First-principles data

Crystal  Symmetry  System  Functional  Remark  Result  lab value
Fe4Co3NiB4  Amm2  -  DFT-LDA  -  mean density of states in a window of roughly ±0.4 eV centred on EF 1.060 states/eV per atom; spin polarisation in the vicinity of the Fermi level -19.92 %; maximum atom-resolved spin moment 1.382 μ_B  -
WMo4N5  P-6m2  O substituting for N (site 3 of 3), 1 in 20  PBEsol+U  -  mean density of states in a window of roughly ±0.4 eV centred on EF 0.530 states/eV per atom  -
Hf2TaS2Se4  P3m1  V_Se^{0} (site 4 of 4), 36-atom supercell, referenced to the pure elements  r2SCAN+rVV10+SOC  doubtful: it includes the strain energy of another functional's geometry  formation energy E_f 2.27 eV  -
LaRhAsO  P4/nmm  (100) surface, 4.1 Å film  mBEEF  -  mean density of states in a window of roughly ±0.2 eV centred on EF 0.883 states/eV per atom  -
(010) Mg3Se2Te surface  Cc  19.4 Å thick layer  DFT-LDA  -  CBM depth below vacuum 3.93 eV  -
Y6BS5  C2/m  (100) surface, 9.4 Å film  SG4  -  mean density of states in a window of roughly ±0.2 eV centred on EF 0.451 states/eV per atom  -
TiV2C2  -  thin film exposing the (11-20) face, approximately 7 Å thick, indexed in the ordered unit cell, with Mo on the outermost Ti sites  DFT (PBEsol)  -  magnetic moment 0.08 μB per atom  -
indium tantalate (InTaO4)  C2  -  DFT (PBEsol)  -  atomic volume 12.1 Å³/atom  InTaO4 (P2/c): volume 11.98 Å³/atom (diffraction)
(110) LaYAl2 surface  P4/mmm  10.3 Å thick layer  DFT (PBEsol)  -  vacuum work function 3.00 eV  -
AgRu  R-3m  (11-20) surface, 9.5 Å film  r2SCAN meta-GGA  -  E_surf 1.62 J/m2  -
cheremnykhite (Pb3Zn3V2TeO14)  -  Sb_Pb, substitution level 1/6  HISS  -  calculated maximum bandgap in the neighbourhood of the Fermi energy 2.152 eV; calculated ε(lowest unoccupied) − ε(highest occupied) 1.890 eV; total spin magnetic moment of the cell 1 μ_B; maximum atom-resolved spin moment 0.161 μ_B  undoped Pb3Zn3V2TeO14 (trigonal, P321): band gap 3.68 eV
HfPt2S6  R-3  -  HSE06+D3(BJ)  -  calculated maximum bandgap in the neighbourhood of the Fermi energy 2.191 eV; calculated ε(lowest unoccupied) − ε(highest occupied) 2.191 eV  -